{"compound": "FrPdH", "space_group": "Cmcm", "method": "HSE06", "theoretical smallest direct gap [eV]": 1.980, "hole mass (harmonic mean over directions) [m_e]": 1.529, "shear modulus (Hill average) [GPa]": 5.18, "Young's modulus (Hill average) [GPa]": 14.00, "Poisson's ratio (Hill average)": 0.352, "longitudinal speed of sound in a polycrystal [km/s]": 1.879}
{"compound": "NaTlAg2Te2", "space_group": "P-3m1", "system": "lattice fixed to that of NaTlAu2Te2", "method": "rSCAN", "theoretical smallest direct gap [eV]": 0.668}
{"compound": "2H-WS2", "space_group": "P6_3/mmc", "system": "sheared by +6.75% between the [0001] and [1-100] axes", "method": "HSE06+D3", "theoretical smallest direct gap [eV]": 2.322, "energy relative to the unstrained cell [meV/atom]": 2.413, "shear stress [GPa]": 0.414, "experimental value": "unstrained WS2 (P63/mmc): smallest direct gap 2.0 eV (300 K, A exciton transition energy, exciton binding not added)"}
{"compound": "AgGa3As2Te2", "space_group": "P-4m2", "system": "lattice fixed to that of AgAl3As2Te2", "method": "LAK", "theoretical smallest direct gap [eV]": 0.541}
{"compound": "PbGe3Se2Te2", "space_group": "Cm", "method": "HISS", "theoretical smallest direct gap [eV]": 1.245, "hole mass (harmonic mean over directions) [m_e]": 0.306}
{"compound": "InGaSSe", "space_group": "P63mc", "system": "+2.25% shear strain between [1-100] and [0001]", "method": "HISS", "theoretical smallest direct gap [eV]": 2.010}
{"compound": "Cd2BN2Cl", "space_group": "C2/c", "method": "HSE06", "theoretical smallest direct gap [eV]": 3.251}
{"compound": "pyrite-type MgO2", "system": "(001) in-plane biaxial strain of -3%", "method": "LAK", "theoretical smallest direct gap [eV]": 4.955, "experimental value": "MgO2 (Pa-3): optical gap 4.41 eV (nanostructure, UV-Vis absorption)"}
{"compound": "GeSi7", "space_group": "P-4m2", "method": "HSE06", "theoretical smallest direct gap [eV]": 1.262}
{"compound": "AlB2N3", "space_group": "Cmc2_1", "system": "8 GPa", "method": "PBEsol", "theoretical smallest direct gap [eV]": 4.263}
{"compound": "AlBP2", "space_group": "P3m1", "system": "+1.5% strain applied along the [1-100] axis", "method": "PBE0-1/3", "theoretical smallest direct gap [eV]": 3.161}
{"compound": "MgBeCd4Se2Te4", "space_group": "C2", "system": "-1% uniaxial strain along [010]", "method": "HSE06", "theoretical smallest direct gap [eV]": 1.795}